Simulation summary

At the DFT-r2SCAN level, Co substituting for Li in LiH (Fm-3m) (1 in 27) shows a ΔE_sub of 1.0 eV.

According to DFT-r2SCAN, monoclinic Cu5Ni(010) surface (C2/m) (15.1 Å slab) (remark: doubtful) has a D(E) averaged from about 0.2 eV below to about 0.2 eV above EF of 0.423 states/eV per atom.

At the PBE0@PBE level, trigonal AlGa2PAs2(11-20) surface (P3m1) (6.0 Å slab) shows a calculated minimum direct energy gap of 1.947 eV.

At the WC level, monoclinic Ge3Sn(110) surface (C2/m) (H-passivated thin film, t = 8.0 Å) (remark: doubtful: it includes the strain energy of another functional's geometry) shows an E_surf with the bulk solid and H2 molecules as reference states of 0.293 J m⁻².

At the PBE+D3(BJ) level, Ge2SiP3 (Cm) (remark: doubtful: the gap is so narrow that the bands may be inverted) shows a me* of 0.27 mₑ.

At the DFT-PBE level, a neutral Te monovacancy in zinc-blende magnesium telluride (32 atoms per supercell) shows a mean radial displacement of the defect's first coordination shell (positive outward) of -0.368 Å and a displacement d_max of the most displaced host atom of 0.368 Å.

According to DFT-PBE, Cu replacing Pd in tetragonal AuPd (P4/nmm) (substitution level 1/16) (remark: doubtful) has a ΔE_sub of -0.2 eV.

According to DFT-PBE, rhombohedral GaAlIn2O6 (R3) has an enthalpy of mixing ΔH_mix from the R32 end members InGaO3 and InAlO3 of -1.176 meV/atom.

According to PET-MAD-S 1.6+D3(BJ) (machine-learned potential), a sheet of rhombohedral Sb2Se3 (R-3m) (3 layers) has a cleavage energy of 0.4 J m⁻².

At the vdW-DF-C09 level, trigonal AlScN2(11-20) surface (P3m1) (8.3 Å slab) (remark: doubtful: it includes the strain energy of another functional's geometry) shows a surface energy of 1.9 J m⁻².

According to DFT-PBEsol, monoclinic Co3Fe (P2/m) has a formation enthalpy of 0.0 eV/atom.

According to DFT-r2SCAN, trigonal Sn2Ge5Si (P3m1) has a unit cell dimension a of 4.135 Å and a lattice parameter c of 13.71 Å.

At the optB88-vdW level, orthorhombic Ni2GeSi(100) surface (Pmn21) (6.8 Å slab) shows a D(E) averaged from about 0.2 eV below to about 0.2 eV above EF of 0.446 states/eV per atom.

At the PET-MAD-S 1.6 (machine-learned potential) level, rhombohedral LaRbS2 (R-3m) shows a cell volume per atom of 31 Å³/atom. Experiment gives it a volume of 30.54 Å³/atom (293 K, diffraction).

At the DFT-r2SCAN level, a neutral W-on-Nb antisite in NbW4 (I4/mmm) (25-atom cell, Nb-rich) shows a defect formation energy of 0.2 eV.

According to rVV10, a two-dimensional structure of AlBN2 (remark: doubtful: it includes the strain energy of another functional's geometry) has an E_mix (reference: BN and AlN sheets of the same type) of 290.0 meV/atom.